First-principles data

At the DFT (r2SCAN) level, bazirite (BaZrSi$_3$O$_9$) shows a modulus of rigidity (G) of 51 GPa and an elastic modulus of 133 GPa.
At the DFT (r2SCAN) level, Cd$_2$ZnSe$_2$S (Cmc2$_1$, no. 36) shows a modulus of rigidity (G) of 20 GPa and an elastic modulus of 53 GPa.
According to DFT (r2SCAN), Mn$_3$Ir (P6$_3$/mmc, no. 194) has a modulus of rigidity (G) of 57 GPa and an elastic modulus of 150 GPa.
At the DFT (r2SCAN) level, YCo$_2$Si$_2$ (I4/mmm, no. 139) shows a modulus of rigidity (G) of 109 GPa.
According to r2SCAN+rVV10, ordered Hg$_{0.8}$Cd$_{0.2}$Te (P3m1, no. 156) has a modulus of rigidity (G) of 13 GPa and an elastic modulus of 35 GPa. Measurements on Hg0.8Cd0.2Te (alloy, F-43m) find a Young's modulus of 48.1 GPa (single crystal, (111) face, Bridgman-grown).
At the DFT (r2SCAN) level, Th$_2$Rh$_3$Sn$_5$ (Cmc2$_1$, no. 36) shows a modulus of rigidity (G) of 48 GPa and an elastic modulus of 127 GPa.
According to DFT (r2SCAN), Th3Pd2Ge4 (C2/m) has a modulus of rigidity (G) of 55 GPa and an elastic modulus of 144 GPa.
At the DFT (r2SCAN) level, Cu3Au-type PdCu$_3$ shows a modulus of rigidity (G) of 52 GPa and an elastic modulus of 142 GPa.
At the DFT (r2SCAN) level, Zr$_7$Ir$_3$ (P6$_3$mc, no. 186) shows a modulus of rigidity (G) of 37 GPa and an elastic modulus of 100 GPa.
At the DFT (PBEsol) level, MnB$_2$ (P6/mmm, no. 191) shows a modulus of rigidity (G) of 180 GPa and an elastic modulus of 439 GPa.
At the r2SCAN+rVV10 level, ordered Hg$_{0.125}$Cd$_{0.875}$Te (F$\bar{4}$3m, no. 216) shows a modulus of rigidity (G) of 14 GPa and an elastic modulus of 37 GPa.
According to DFT (r2SCAN), 6H-BaTcO$_3$ (P6$_3$/mmc, no. 194) has a modulus of rigidity (G) of 74 GPa and an elastic modulus of 189 GPa.
At the DFT (r2SCAN) level, Mn$_5$Ga$_6$ (C2/m, no. 12) shows a modulus of rigidity (G) of 48 GPa and an elastic modulus of 121 GPa.
At the r2SCAN+U+rVV10 level, vivianite (Fe$_3$(PO$_4$)$_2$·8H$_2$O) shows a modulus of rigidity (G) of 27 GPa and an elastic modulus of 70 GPa.
At the DFT (r2SCAN) level, Na$_4$PbO$_4$ (P$\bar{1}$, no. 2) shows a modulus of rigidity (G) of 23 GPa and an elastic modulus of 59 GPa.
At the DFT (r2SCAN) level, Fe7Ge (R-3m) shows a modulus of rigidity (G) of 74 GPa and an elastic modulus of 194 GPa.
According to DFT (r2SCAN), La3Te4 (I-43d) has a modulus of rigidity (G) of 22 GPa and an elastic modulus of 58 GPa.
According to DFT (r2SCAN), CaNi$_4$B$_4$ (P4$_2$/n, no. 86) has a modulus of rigidity (G) of 79 GPa and an elastic modulus of 209 GPa.
According to DFT (r2SCAN), TaFe2 (P63/mmc) has a modulus of rigidity (G) of 103 GPa and an elastic modulus of 264 GPa. In the lab, TaFe2 (P63/mmc) shows a Young's modulus of 282 GPa (nanoindentation).
According to r2SCAN+U, Sr$_4$NiTaO$_8$ (Cmmm, no. 65) has a modulus of rigidity (G) of 55 GPa and an elastic modulus of 144 GPa.
At the DFT (r2SCAN) level, Th$_2$SbN$_2$ (I4/mmm, no. 139) shows a modulus of rigidity (G) of 38 GPa and an elastic modulus of 97 GPa.
At the DFT (r2SCAN) level, Ba3AlSb3 (Cmce) shows a modulus of rigidity (G) of 17 GPa and an elastic modulus of 44 GPa.
According to DFT (r2SCAN), YSc$_2$Al (P4/mmm, no. 123) has a modulus of rigidity (G) of 41 GPa and an elastic modulus of 100 GPa.
According to r2SCAN+rVV10, Cu$_6$I$_5$Br (P3m1, no. 156) has a modulus of rigidity (G) of 12 GPa and an elastic modulus of 30 GPa.
According to DFT (r2SCAN), thortveitite-type Ca$_2$As$_2$O$_7$ has a modulus of rigidity (G) of 39 GPa and an elastic modulus of 102 GPa.
According to DFT (r2SCAN), Nb$_3$AlC (Cmcm, no. 63) has a modulus of rigidity (G) of 104 GPa and an elastic modulus of 266 GPa.
At the r2SCAN+rVV10 level, BeSnSb$_2$ (I$\bar{4}$2d, no. 122) shows a modulus of rigidity (G) of 35 GPa and an elastic modulus of 86 GPa.
At the DFT (r2SCAN) level, HfOS (P2$_1$3, no. 198) shows a modulus of rigidity (G) of 65 GPa and an elastic modulus of 170 GPa.
At the DFT (r2SCAN) level, CdSb$_2$O$_5$ (Pbca, no. 61) shows a modulus of rigidity (G) of 47 GPa and an elastic modulus of 122 GPa.
According to DFT (r2SCAN), CuSCN (P63mc) has a modulus of rigidity (G) of 16 GPa and an elastic modulus of 45 GPa.
According to DFT (r2SCAN), Zr$_5$Sn$_3$O (P6$_3$/mcm, no. 193) has a modulus of rigidity (G) of 67 GPa and an elastic modulus of 172 GPa.
According to DFT (r2SCAN), Ba2PdO3 (Immm) has a modulus of rigidity (G) of 47 GPa and an elastic modulus of 122 GPa.